DFT results

When Ba2O12Ti3Zr2 [R-3, No. 148] is calculated with rigid-ion Morse (force field), the shear modulus (Hill average) is 55.68 GPa, the Young's modulus (Hill average) is 147.2 GPa, the elastic constant C11 is 238.2 GPa, the elastic constant C12 is 122.8 GPa, the elastic constant C13 is 89.44 GPa and the elastic constant C33 is 183.8 GPa.
When Al2GaInSe6 [R3, No. 146] is calculated with MACE-MPA-0+D3(BJ) (machine-learned potential), the shear modulus (Hill average) is 22.33 GPa, the Young's modulus (Hill average) is 60.70 GPa, the elastic constant C11 is 110.4 GPa, the elastic constant C12 is 64.07 GPa, the elastic constant C13 is 46.04 GPa and the elastic constant C33 is 114.6 GPa.
We ran DFT-PBEsol on GeHf2O8Si [I-4m2, No. 119] (lattice parameters set to Hf2SnSiO8 values) and found that its shear modulus (Hill average) is 83.22 GPa, its Young's modulus (Hill average) is 214.1 GPa, its elastic constant C11 is 310.1 GPa, its elastic constant C12 is 53.02 GPa, its elastic constant C13 is 115.7 GPa and its elastic constant C33 is 325.9 GPa.
When La2NbO7Ti [Ama2, No. 40] is calculated with MACE-MPA-0 (machine-learned potential), the shear modulus (Hill average) is 43.74 GPa, the Young's modulus (Hill average) is 114.1 GPa, the Poisson's ratio (Hill average) is 0.305, the longitudinal speed of sound in a polycrystal is 5.308 km/s, the transverse speed of sound in a polycrystal is 2.813 km/s and the elastic Debye temperature is 383.9 K.
When RhCo2 [P-3m1] is calculated with PET-OMat-S (machine-learned potential), the shear modulus (Hill average) is 104.6 GPa, the Young's modulus (Hill average) is 264.7 GPa, the elastic constant C11 is 359.8 GPa, the elastic constant C12 is 114.1 GPa, the elastic constant C13 is 92.90 GPa and the elastic constant C33 is 374.5 GPa.
When Al2GaO6Sc [R3, No. 146] (50% unlike-species pairs, R3 ordering) is calculated with SevenNet-l3i5 (machine-learned potential), the shear modulus (Hill average) is 96.87 GPa, the Young's modulus (Hill average) is 250.4 GPa, the elastic constant C11 is 359.6 GPa, the elastic constant C12 is 159.7 GPa, the elastic constant C13 is 113.2 GPa and the elastic constant C33 is 327.3 GPa.
We ran PET-MAD-S 1.6 (machine-learned potential) on BGa3In2Sb6 [P3m1, No. 156] and found that its shear modulus (Hill average) is 26.49 GPa, its Young's modulus (Hill average) is 67.31 GPa, its elastic constant C11 is 83.13 GPa, its elastic constant C12 is 29.00 GPa, its elastic constant C13 is 27.84 GPa and its elastic constant C33 is 107.0 GPa.
When NbWTaSi6 [Fmm2] is calculated with MACE-MPA-0 (machine-learned potential), the shear modulus (Hill average) is 150.7 GPa and the Young's modulus (Hill average) is 372.1 GPa.
When Mo2TaTi [P2/m, No. 10] is calculated with EAM (force field), the shear modulus (Hill average) is 84.22 GPa, the Young's modulus (Hill average) is 221.0 GPa, the Poisson's ratio (Hill average) is 0.312, the longitudinal speed of sound in a polycrystal is 5.406 km/s, the transverse speed of sound in a polycrystal is 2.826 km/s and the elastic Debye temperature is 369.3 K.
We ran MACE-MPA-0 (machine-learned potential) on SSe2Y2 [P-6m2, No. 187] and found that its shear modulus (Hill average) is 15.49 GPa, its Young's modulus (Hill average) is 41.92 GPa, its elastic constant C11 is 88.47 GPa, its elastic constant C12 is 67.06 GPa, its elastic constant C13 is -1.47 GPa and its elastic constant C33 is 124.1 GPa.
When Hg2SeTe [P3m1, No. 156] is calculated with Stillinger-Weber (force field), the shear modulus (Hill average) is 16.06 GPa, the Young's modulus (Hill average) is 43.20 GPa, the elastic constant C11 is 68.78 GPa, the elastic constant C12 is 36.81 GPa, the elastic constant C13 is 33.33 GPa and the elastic constant C33 is 72.71 GPa.
When P2SrV [I4/mmm, No. 139] is calculated with PET-OMat-S (machine-learned potential), the shear modulus (Hill average) is 43.94 GPa, the Young's modulus (Hill average) is 109.8 GPa, the elastic constant C11 is 127.5 GPa, the elastic constant C12 is 38.95 GPa, the elastic constant C13 is 47.12 GPa and the elastic constant C33 is 136.6 GPa.
Measurements on SZn (F-43m) find a shear modulus of 31.5 GPa (sphalerite, 298 K, isotropic average) and a Young's modulus of 74 GPa (polycrystal, standard CVD). We ran MACE-MPA-0 (machine-learned potential) on cubic SZn and found that its shear modulus (Hill average) is 31.00 GPa, its Young's modulus (Hill average) is 81.16 GPa and its energy relative to the R3m structure is -4.00 meV/atom.
When Na2NbO6Sb [R-3, No. 148] is calculated with DFT-PBEsol, the shear modulus (Hill average) is 69.38 GPa, the Young's modulus (Hill average) is 179.8 GPa, the Poisson's ratio (Hill average) is 0.296, the longitudinal speed of sound in a polycrystal is 6.885 km/s, the transverse speed of sound in a polycrystal is 3.706 km/s and the elastic Debye temperature is 542.2 K.
Experimentally, CHf (Fm-3m) has a shear modulus of 179 GPa (ceramic, 298 K, self-bonded sintered compact), a Young's modulus of 414 GPa, a C11 of 500 GPa, a C12 of 114 GPa (B1 NaCl, 298 K) and a C44 of 180 GPa (B1 NaCl, 298 K). When NaCl-type CHf is calculated with PET-MAD-S 1.6 (machine-learned potential), the shear modulus (Hill average) is 176.5 GPa, the Young's modulus (Hill average) is 417.7 GPa, the elastic constant C11 is 494.1 GPa, the elastic constant C12 is 82.85 GPa and the elastic constant C44 is 159.3 GPa.
We ran MACE-MPA-0 (machine-learned potential) on AgCuO6Ta2 [R32, No. 155] and found that its shear modulus (Hill average) is 74.14 GPa, its Young's modulus (Hill average) is 196.2 GPa, its elastic constant C11 is 301.7 GPa, its elastic constant C12 is 128.8 GPa, its elastic constant C13 is 137.1 GPa and its elastic constant C33 is 259.2 GPa.
We ran SevenNet-l3i5 (machine-learned potential) on MnFePdNi [Pmmm] and found that its shear modulus (Hill average) is 46.06 GPa, its Young's modulus (Hill average) is 122.3 GPa, its Poisson's ratio (Hill average) is 0.327, its longitudinal speed of sound in a polycrystal is 4.459 km/s, its transverse speed of sound in a polycrystal is 2.259 km/s and its elastic Debye temperature is 323.2 K.
In experiments on MoN (P63mc), the shear modulus is 190 GPa (ultrasonic sound velocities). When B1-MoN is calculated with PET-OMat-S (machine-learned potential) (remark: doubtful: the cell is unstable against strain in DFT), the shear modulus (Hill average) is 63.08 GPa, the Young's modulus (Hill average) is 176.9 GPa, the elastic constant C11 is 511.3 GPa, the elastic constant C12 is 195.2 GPa, the elastic constant C44 is 30.29 GPa and the Poisson's ratio (Hill average) is 0.402.
We ran DFT (LDA) on AsHgMg2P [P3m1, No. 156] and found that its shear modulus (Hill average) is 25.93 GPa, its Young's modulus (Hill average) is 68.81 GPa, its elastic constant C11 is 106.9 GPa, its elastic constant C12 is 62.07 GPa, its elastic constant C13 is 39.31 GPa and its elastic constant C33 is 103.4 GPa.
In the lab, Pd (Fm-3m) shows a shear modulus of 43 GPa (polycrystal, 298 K, coarse-grained, ultrasonic), a Young's modulus of 112 GPa (in tension), a C11 of 227 GPa (cubic, single crystal, 298 K, adiabatic), a C12 of 176 GPa (cubic, single crystal), a C44 of 71.37 GPa (single crystal, 293 K, ultrasonic) and a Poisson's ratio of 0.39 (polycrystal, 295 K). When Pd [Fm-3m, No. 225] is calculated with EAM (force field), the shear modulus (Hill average) is 49.38 GPa, the Young's modulus (Hill average) is 136.6 GPa, the elastic constant C11 is 232.8 GPa, the elastic constant C12 is 175.7 GPa, the elastic constant C44 is 71.30 GPa and the Poisson's ratio (Hill average) is 0.383.
When S4Se3Zn7 [R3m, No. 160] is calculated with PET-OMAD-S+D3(BJ) (machine-learned potential), the shear modulus (Hill average) is 31.01 GPa, the Young's modulus (Hill average) is 81.78 GPa, the elastic constant C11 is 125.5 GPa, the elastic constant C12 is 53.41 GPa, the elastic constant C13 is 45.71 GPa and the elastic constant C33 is 134.7 GPa.
As measured, N2OSi2 (Cmc21) has a shear modulus of 92 GPa (ceramic, hot-pressed), a Young's modulus of 230 GPa (ceramic, extrapolated to zero porosity, MgO additive, ultrasonic phase comparison) and a Poisson's ratio of 0.2 (polycrystal, 100% dense, ultrasonic pulse-echo overlap and resonance). We ran DFT (r2SCAN) on N2OSi2 [Cmc21, No. 36] and found that its shear modulus (Hill average) is 101.9 GPa, its Young's modulus (Hill average) is 244.5 GPa, its Poisson's ratio (Hill average) is 0.200, its longitudinal speed of sound in a polycrystal is 9.842 km/s and its transverse speed of sound in a polycrystal is 6.028 km/s.
We ran PET-OMAD-S+D3(BJ) (machine-learned potential) on Ga4S2SeTe [P3m1, No. 156] and found that its shear modulus (Hill average) is 16.55 GPa, its Young's modulus (Hill average) is 43.10 GPa, its elastic constant C11 is 88.94 GPa, its elastic constant C12 is 33.10 GPa, its elastic constant C13 is 14.71 GPa and its elastic constant C33 is 47.03 GPa.
We ran PET-OMAD-S (machine-learned potential) on CHfN2Zr2 [P3m1, No. 156] and found that its shear modulus (Hill average) is 147.9 GPa, its Young's modulus (Hill average) is 366.3 GPa, its elastic constant C11 is 422.7 GPa, its elastic constant C12 is 127.2 GPa, its elastic constant C13 is 153.8 GPa and its elastic constant C33 is 386.3 GPa.
When Al4As3Sb [P-43m, No. 215] is calculated with MACE-MPA-0 (machine-learned potential), the shear modulus (Hill average) is 30.45 GPa, the Young's modulus (Hill average) is 79.82 GPa, the elastic constant C11 is 94.41 GPa, the elastic constant C12 is 58.31 GPa, the elastic constant C44 is 43.22 GPa and the Poisson's ratio (Hill average) is 0.311.
We ran SevenNet-l3i5+D3(BJ) (machine-learned potential) on AgCuI2 [P3m1, No. 156] and found that its shear modulus (Hill average) is 6.77 GPa, its Young's modulus (Hill average) is 19.10 GPa, its elastic constant C11 is 43.50 GPa, its elastic constant C12 is 30.82 GPa, its elastic constant C13 is 28.22 GPa and its elastic constant C33 is 63.61 GPa.
When ZrNbN2 [P-3m1] is calculated with PET-MAD-S 1.6 (machine-learned potential), the shear modulus (Hill average) is 103.0 GPa, the Young's modulus (Hill average) is 268.5 GPa, the highest zone-centre vibration of the computed cell is 495.0 cm⁻¹, the energy relative to the P3m1 order is 6.569 meV/atom, the Poisson's ratio (Hill average) is 0.304 and the longitudinal speed of sound in a polycrystal is 6.899 km/s.
When Mg2O5Zn3 [R3m, No. 160] is calculated with rigid-ion Morse (force field), the shear modulus (Hill average) is 34.54 GPa, the Young's modulus (Hill average) is 95.67 GPa, the elastic constant C11 is 207.4 GPa, the elastic constant C12 is 112.7 GPa, the elastic constant C13 is 95.41 GPa and the elastic constant C33 is 224.3 GPa.
When CGeSnTi [P3m1, No. 156] is calculated with MACE-MPA-0 (machine-learned potential) (remark: doubtful: it relaxed to a cell whose proportions differ from the given one's by over 8%), the shear modulus (Hill average) is 13.65 GPa, the Young's modulus (Hill average) is 38.61 GPa, the elastic constant C11 is 90.16 GPa, the elastic constant C12 is 71.38 GPa, the elastic constant C13 is 57.61 GPa and the elastic constant C33 is 129.0 GPa.
We ran SevenNet-l3i5 (machine-learned potential) on BC2Li2 [I4/mmm, No. 139] and found that its shear modulus (Hill average) is 34.42 GPa, its Young's modulus (Hill average) is 91.39 GPa, its elastic constant C11 is 121.3 GPa, its elastic constant C12 is 112.2 GPa, its elastic constant C13 is -7.11 GPa and its elastic constant C33 is 373.2 GPa.
We ran SevenNet-0 (machine-learned potential) on LaSbO4 [Cmc21] and found that its shear modulus (Hill average) is 60.50 GPa, its Young's modulus (Hill average) is 156.2 GPa, its Poisson's ratio (Hill average) is 0.291, its longitudinal speed of sound in a polycrystal is 5.670 km/s, its transverse speed of sound in a polycrystal is 3.077 km/s and its elastic Debye temperature is 423.5 K.
We ran PET-OMAD-S (machine-learned potential) on Cd2STe3Zn2 [Cm, No. 8] and found that its shear modulus (Hill average) is 18.41 GPa and its Young's modulus (Hill average) is 48.95 GPa.